- GeTe2O6 in P21/c: HSE06@PBE calculated band-gap energy 5.46 eV
- Mo3W in P2/m, +0.75% biaxial strain parallel to (001): SevenNet-l3i5 (machine-learned potential) mean atomic volume 16.1 Å^3/atom
- MnTmB3C in Pbam: PBE E_form -0.47 eV/atom
- Tl6TeO6 in R-3: PBE cell parameter a 9.724 angstrom, lattice parameter c 11.20 angstrom, crystallographic density Dx 7.875 g cm⁻³, average nearest-neighbor distance 2.177 angstrom, shortest O nearest-neighbour distance 1.976 angstrom, distance from O to its farthest first-shell neighbor 1.976 angstrom
- SnCoNb in F-43m, -1.5% biaxial strain parallel to (001): PBEsol crystallographic density Dx 8.970 g cm⁻³, average nearest-neighbor distance 2.534 angstrom, shortest Co nearest-neighbour distance 2.534 angstrom, distance from Co to its farthest first-shell neighbor 2.534 angstrom, ε⊥ (normal to the (001) plane) 0.996 % [experimental value: unstrained SnCoNb (MgAgAs type, F-43m): density = 8.54 g/cm³ (X-ray density)]
- Co3RhSi4 in R3, +1.6% biaxial strain parallel to (0001): PBE cell parameter a 6.471 angstrom, lattice parameter c 7.767 angstrom, crystallographic density Dx 6.934 g cm⁻³, average nearest-neighbor distance 2.345 angstrom, shortest Rh nearest-neighbour distance 2.400 angstrom, distance from Rh to its farthest first-shell neighbor 2.817 angstrom
- SnZr2Ba3O9 in P-3m1: PBE mean atomic volume 14.9 Å^3/atom
- RuSi in P63/mmc, started as wurtzite: PBE energy per atom referenced to the P213 structure 603.6 meV/atom
- Sr2ScNbO6 in I4/m, -1.5% uniaxial strain along [100]: r2SCAN (remark: doubtful) directional harmonic mean hole mass ⟨1/mh*⟩⁻¹ 2.125 m₀
- FeRbTe2 in C2/c, +1.5% biaxial strain parallel to (100): r2SCAN maximum site-projected spin moment 3.335 Bohr magnetons
- α-quartz GeO2: MACE-MPA-0 (machine-learned potential) B0 41 GPa [experimental value: bulk modulus = 39.1 GPa (α-quartz)]
- Mo3LiS6 in P-3m1: PBE average DOS within approximately ±0.2 eV of the Fermi level 0.561 states/eV per atom
- HfSn2S5Se, sheet, +1.5% biaxial strain in its plane: PBEsol (remark: doubtful) ionization energy 6.42 eV
- NiCoSi2 in Pmn2_1, with the lattice vectors of PtNiSi2: WC average DOS within approximately ±0.2 eV of the Fermi level 0.374 states/eV per atom
- PbCsBrCl2 perovskite in P4/mmm, +0.75% strain applied along the [001] axis: GW (G0W0@PBE) calculated min. direct gap 2.706 eV [experimental value: unstrained PbCsBrCl2 (alloy, Pnma): band gap = 2.88 eV]
- MnBaSTe in Pmm2: PBE mean atomic volume 30.4 Å^3/atom
- calcite-type ZnCO3: SCAN mean atomic volume 9.3 Å^3/atom [experimental value: volume = 9.39 Å³/atom (diffraction)]
- BiLiO3 in R-3: PBEsol mean atomic volume 12.4 Å^3/atom
- SiGe in P-3m1, -2.4% biaxial strain in the (0001) plane: PBEsol lowest ω_opt(Γ) (< 0 if imaginary) 52.60 1/cm
- CuCo2Ge2 in Pmma, +1.6% biaxial strain in the (100) plane: MACE-MPA-0 (machine-learned potential) elastic strain energy 6.087 meV/atom, average of the two in-plane principal stresses (tension taken as positive) 4.616 GPa
- Zn2Cd4S3Se3 in P3m1: PET-OMAD-S+D3(BJ) (machine-learned potential) E_form -0.59 eV/atom
- willemite-II Si3N4: PBE energy per atom referenced to the P63/m structure 99.52 meV/atom
- SnSi2O6 in C2, -1.2% biaxial strain parallel to (010): PBE elastic strain energy 1.432 meV/atom, average of the two in-plane principal stresses (tension taken as positive) -1.100 GPa
- MoW2TaS8 in Pmm2, sheared by +6.75% between the [100] and [001] axes: r2SCAN+D3(BJ) average nearest-neighbor distance 2.391 angstrom, shortest Ta nearest-neighbour distance 2.408 angstrom, distance from Ta to its farthest first-shell neighbor 2.458 angstrom
- Bi2LiNaO6 in R3: MACE-MPA-0 (machine-learned potential) E_form -1.29 eV/atom
- CdPb2S3 in P-3m1: PBE crystallographic density Dx 6.935 g cm⁻³, average nearest-neighbor distance 2.887 angstrom, cell parameter a 4.129 angstrom, lattice parameter c 10.10 angstrom, mean S-site bond distance (CN = 6) 2.921 angstrom
- CuMgP in P-62m: PET-OMat-S (machine-learned potential) (remark: without LO-TO splitting) maximum zone-center phonon frequency (no LO-TO splitting) 320 1/cm
- Ca2WN2 in C2/m, +1.5% biaxial strain in the (100) plane: SevenNet-0 (machine-learned potential) elastic strain energy 2.807 meV/atom, average of the two in-plane principal stresses (tension taken as positive) 1.694 GPa
- In2Al5As7 in I-4m2, +3% biaxial strain in the (110) plane, other dimensions held: PBEsol effective mass of electrons 0.05 m₀
- InAlN2 in P3m1: r2SCAN mean atomic volume 12.9 Å^3/atom
- HgYCsSe3 in Cmcm, +2% biaxial strain parallel to (001): PBEsol directional harmonic mean hole mass ⟨1/mh*⟩⁻¹ 0.404 m₀, elastic strain energy 3.997 meV/atom, average of the two in-plane principal stresses (tension taken as positive) 1.041 GPa
- Al2Cu2Pt in R3m: WC average DOS within approximately ±0.2 eV of the Fermi level 0.394 states/eV per atom